First-principles data

Formula, Space group, System, Method, Remark, Calculated VBM–CBM gap [eV], expt.
PtCo2, "P-3m1, No. 164", +1% (0001) biaxial strain, r²SCAN, -, 0.0, -
C4H6N4O3S2, "P-1, No. 2", -, rev-vdW-DF2, -, 3.2, -
Au5FCl4, I4/mmm, -, HSE06@PBE, -, 1.9, -
CuAu, "Pm-3m, No. 221", -1.2% (001) biaxial strain, GGA-PBEsol, -, 0.0, -
B5PAs3Sb, R3m, "+3% biaxial strain in the (10-10) plane, other dimensions held", GGA-PBEsol, doubtful: the gap is so narrow that the bands may be crossed or inverted, 0.1, -
Al3Pt5, "Cmmm, No. 65", -, HSE12s+SOC, -, 0.0, -
Zn2CdMgO4, "I-42m, No. 121", -, HSE, -, 2.5, -
rambergite (MnS), -, under 0.5 GPa pressure, PBEsol+SOC, not the ground state, 0.0, -
Ba2HfSe4, P21/m, +1.12% shear strain between [100] and [010], HSE, -, 3.0, -
Zn2SSe, Cm, -, PBE0@PBE, -, 3.5, -
stannite Cu2CdSnSe4, I-42m, -, vdW-DF, -, 0.0, band gap 0.96 eV
MgLi2SiS4, "I-4, No. 82", +2% (001) biaxial strain, HSE, -, 4.5, -
Sn3ReS6Se2, "Pm, No. 6", -, LDA, -, 0.0, -
AgPSe, "Pnma, No. 62", +1.6% (001) biaxial strain, r2SCAN+D3(BJ), -, 0.0, -
WMoO6, "P4mm, No. 99", -1.6% [110] uniaxial strain, r²SCAN, -, 0.5, -
KAlO2, Pbca, +1.6% biaxial strain in the (001) plane, DD-r2SCANH, -, 8.0, -
CuCsSe, "Cmcm, No. 63", -, HLE17, -, 2.9, -
ZnRh4Zr2Sc, "R-3m, No. 166", -1.5% (11-20) biaxial strain, r²SCAN, -, 0.0, -
BiAu2AgBa4, "R3m, No. 160", "R3m chemical order, 25% hetero-pairs", HSE, -, 0.0, -
TiSi, "Cmmm, No. 65", -, GW (G0W0@PBEsol), -, 0.0, "TiSi (Pnma): band gap 0 eV (metallic, no gap)"
Pb4Cu4TeSSe4, P-1, -, PBEsol0, -, 1.0, -
GaLiNaSbS4, "P2/m, No. 10", in the NaLiScSbS4 lattice, GGA-PBEsol, -, 0.3, -
alpha-MoB, -, +2% [001] uniaxial strain, HSEsol, -, 0.0, "unstrained MoB (α, I41/amd): band gap 0 eV (metallic, no gap)"
GaNiRu2Zr4, "R-3m, No. 166", +0.8% [0001] uniaxial strain, r²SCAN, -, 0.0, -
Np3Tl, Pm-3m, -, LDA, -, 0.0, -
CdMnSrP, "P4/nmm, No. 129", -, GGA-PBEsol, -, 0.0, -
PtPdMnO6, "P312, No. 149", -, revPBE0, -, 3.1, -
SnPbTeSe, "Pmm2, No. 25", -, HSE, -, 0.3, -
KLaRu2O6, C2/m, -, r²SCAN, -, 0.7, -
Au5InS4, P-1, -, vdW-DF-C09, doubtful: so small a gap may close between the k-points, 0.0, -
Ti2N2S, Cmc21, +2% uniaxial strain along [001], HSE, -, 2.2, -
Sc5SiS4, "I4/m, No. 87", -, BLYP, -, 0.0, -